Computed values

[PBEsol] W3GeSi5 (Cm, #8): lattice parameter a = 8.509 angstrom, lattice parameter b = 3.220 angstrom, c-axis lattice parameter = 9.677 angstrom
[rev-vdW-DF2] GeSb2S2Te2 (R3m, #160): lattice parameter a = 4.096 angstrom, c-axis lattice parameter = 38.93 angstrom
[LDA] In3AlO6 (R3): lattice parameter a = 5.294 angstrom, c-axis lattice parameter = 13.93 angstrom
[PBEsol] Al2NP (R-3m, #166): lattice parameter a = 3.137 angstrom, c-axis lattice parameter = 16.62 angstrom, density = 3.481 g/cm^3, average nearest-neighbor distance ⟨dNN⟩ = 2.218 angstrom, shortest interatomic distance d_min = 2.149 angstrom
[PBE] TaSiC2 (P63mc, #186): lattice parameter a = 3.224 angstrom, c-axis lattice parameter = 11.06 angstrom
[rev-vdW-DF2] TiMoSeTe3 (P3m1), Br substituting for Se, 1 in 4: lattice parameter a = 3.569 angstrom, c-axis lattice parameter = 13.66 angstrom, average distance from the impurity site to the 3 nearest atoms = 2.659 angstrom, relative change in volume per atom = 0.593 %
[PBEsol] In5P2As2Sb (I-4m2): lattice parameter a = 4.311 angstrom, c-axis lattice parameter = 30.40 angstrom, density = 5.334 g/cm^3, average nearest-neighbor distance ⟨dNN⟩ = 2.615 angstrom, shortest interatomic distance d_min = 2.579 angstrom
[PBEsol] Pb2SSe (R-3m, #166), Sb_{Pb} defect, sublattice concentration 1/14: lattice parameter a = 4.224 angstrom, c-axis lattice parameter = 20.82 angstrom, average distance from the impurity site to the 6 nearest atoms = 2.850 angstrom, relative change in volume per atom = -0.812 %
[PBEsol] Si5C (I-4m2), B substituting for C, 1 in 5: lattice parameter a = 3.562 angstrom, c-axis lattice parameter = 15.62 angstrom, average distance from the impurity site to the 4 nearest atoms = 2.112 angstrom, relative change in volume per atom = 0.937 %
[r2SCAN+D3(BJ)] MgZnCl4 (P-4m2, #115): lattice parameter a = 3.757 angstrom, c-axis lattice parameter = 10.47 angstrom
[PBE] RuNiAl2 (P4/mmm): lattice parameter a = 3.003 angstrom, c-axis lattice parameter = 5.726 angstrom
[r2SCAN] 8H-SiC (P63mc), P substituting for C (site 2 of 4), 12.5% P: lattice parameter a = 3.117 angstrom, c-axis lattice parameter = 21.05 angstrom, average distance from the impurity site to the 4 nearest atoms = 2.204 angstrom, relative change in volume per atom = 7.102 %
[PBE] Y4Sc8In4CN15 (Fmm2, #42): lattice parameter a = 9.381 angstrom, lattice parameter b = 9.390 angstrom, c-axis lattice parameter = 18.66 angstrom
[PBEsol] PdAg3 (P-6m2): lattice parameter a = 2.815 angstrom, c-axis lattice parameter = 9.359 angstrom, density = 11.12 g/cm^3, average nearest-neighbor distance ⟨dNN⟩ = 2.811 angstrom, shortest interatomic distance d_min = 2.809 angstrom
[PBE] TaNb2AsP2 (Cm): lattice parameter a = 12.04 angstrom, lattice parameter b = 3.385 angstrom, c-axis lattice parameter = 10.13 angstrom
[r2SCAN] sillimanite (Al2SiO5): lattice parameter a = 7.671 angstrom, lattice parameter b = 5.768 angstrom, c-axis lattice parameter = 7.497 angstrom [expt.: a = 7.681, b = 5.777, c = 7.488 Å (298 K, diffraction, on the paper's own axes)]
[PBE] MnP-type PdSi (Pnma): lattice parameter a = 5.617 angstrom, lattice parameter b = 3.460 angstrom, c-axis lattice parameter = 6.194 angstrom, density = 7.422 g/cm^3, average nearest-neighbor distance ⟨dNN⟩ = 2.457 angstrom, shortest interatomic distance d_min = 2.457 angstrom [expt.: a = 5.599, b = 3.381, c = 6.133 Å (diffraction, on the paper's own axes), density = 7.69 g/cm³]
[PBE] CuPt-ordered InAlP2 (R3m, #160), Ge_{In} defect, sublattice concentration 1/7: lattice parameter a = 4.018 angstrom, c-axis lattice parameter = 19.96 angstrom, average distance from the impurity site to the 4 nearest atoms = 2.430 angstrom, relative change in volume per atom = -1.194 %
[PBEsol] GaAl4P5 (Imm2, #44): lattice parameter a = 3.865 angstrom, lattice parameter b = 19.32 angstrom, c-axis lattice parameter = 5.463 angstrom, density = 2.707 g/cm^3, average nearest-neighbor distance ⟨dNN⟩ = 2.365 angstrom, shortest interatomic distance d_min = 2.361 angstrom
[PBEsol] FePd (iron palladium) (R-3m, #166), Ni_{Pd} defect, 25% Ni-doped: lattice parameter a = 2.626 angstrom, c-axis lattice parameter = 12.82 angstrom, average distance from the impurity site to the 12 nearest atoms = 2.623 angstrom, relative change in volume per atom = -4.290 %
[LDA] rhombohedral bismuth (R-3m, #166): lattice parameter a = 4.502 angstrom, c-axis lattice parameter = 11.49 angstrom, density = 10.32 g/cm^3, average nearest-neighbor distance ⟨dNN⟩ = 3.064 angstrom, shortest interatomic distance d_min = 3.064 angstrom [expt.: a = 4.533, c = 11.797 Å (A7), density = 9.79 g/cm³ (trigonal, single crystal, 295 K)]
[PBE+D3(BJ)] HfZrS4 (P-3m1, #164), As_{S} defect (site 2 of 4), sublattice concentration 1/24: lattice parameter a = 3.617 angstrom, c-axis lattice parameter = 22.77 angstrom, average distance from the impurity site to the 3 nearest atoms = 2.663 angstrom, relative change in volume per atom = -0.660 %
[PBE] D022-TiGa3 (I4/mmm, #139): lattice parameter a = 3.808 angstrom, c-axis lattice parameter = 8.829 angstrom, density = 6.669 g/cm^3, average nearest-neighbor distance ⟨dNN⟩ = 2.692 angstrom, shortest interatomic distance d_min = 2.692 angstrom [expt.: a = 3.789, c = 8.734 Å (D022)]
[r2SCAN] ScAlN2 (P4/mmm): lattice parameter a = 3.045 angstrom, c-axis lattice parameter = 4.319 angstrom, density = 4.146 g/cm^3, average nearest-neighbor distance ⟨dNN⟩ = 2.153 angstrom, shortest interatomic distance d_min = 2.153 angstrom
[PBE] PdNiZn2 (Pmmm), Au substituting for Pd, 1 in 8: lattice parameter a = 2.823 angstrom, lattice parameter b = 3.362 angstrom, c-axis lattice parameter = 5.643 angstrom, average distance from the impurity site to the 12 nearest atoms = 2.737 angstrom, relative change in volume per atom = 0.808 %
[PBE] SiGe (R3m, #160): lattice parameter a = 7.933 angstrom, c-axis lattice parameter = 9.725 angstrom, density = 3.787 g/cm^3, average nearest-neighbor distance ⟨dNN⟩ = 2.410 angstrom, closest contact distance among atoms other than hydrogen = 2.389 angstrom
[PBEsol] ScIn2AlO6 (R3, #146), Sn_{Sc} defect, sublattice concentration 1/4: lattice parameter a = 5.295 angstrom, c-axis lattice parameter = 14.15 angstrom, average distance from the impurity site to the 6 nearest atoms = 2.104 angstrom, relative change in volume per atom = 1.438 %
[PBEsol] Pb5Zr3Ti2O15 (Cm), Bi substituting for Pb (site 3 of 5), 1 in 5: lattice parameter a = 17.70 angstrom, lattice parameter b = 5.710 angstrom, c-axis lattice parameter = 7.070 angstrom, average distance from the impurity site to the 3 nearest atoms = 2.332 angstrom, relative change in volume per atom = 0.361 %
[r2SCAN] Ga3AlSb4 (P3m1), Sn substituting for Sb (site 2 of 4), 6.25% Sn: lattice parameter a = 4.327 angstrom, c-axis lattice parameter = 14.31 angstrom, average distance from the impurity site to the 4 nearest atoms = 2.620 angstrom, relative change in volume per atom = -0.077 %
[PBE] Sc7InN8 (P2/m, #10), Zr_{Sc} defect (site 3 of 5), 7.14% Zr-doped: lattice parameter a = 5.559 angstrom, lattice parameter b = 3.211 angstrom, c-axis lattice parameter = 10.64 angstrom, average distance from the impurity site to the 6 nearest atoms = 2.254 angstrom, relative change in volume per atom = 0.237 %
[PBE] LiAgCl2 (Pmn21, #31), biaxially strained by +0.5% in the (001) plane: lattice parameter a = 4.095 angstrom, lattice parameter b = 7.238 angstrom, c-axis lattice parameter = 6.544 angstrom
[PBEsol] ZnSnAl4O8 (C2/m, #12): lattice parameter a = 10.09 angstrom, lattice parameter b = 6.018 angstrom, c-axis lattice parameter = 5.810 angstrom, lattice parameter β (conventional cell) = 122.8 °